How well do first-principles methods describe RbScO2 (R-3m)?

Lattice constant a
- measured: 3.25 Å (powder, X-ray diffraction)
- calculated, LDA: 3.194 Å
- calculated, PBEsol: 3.24 Å
- calculated, r2SCAN: 3.276 Å

Lattice constant c
- measured: 19.2 Å (α, α-NaFeO2 type, powder)
- calculated, r2SCAN: 21.43 Å
- calculated, LDA: 18.8 Å
- calculated, PBEsol: 19.05 Å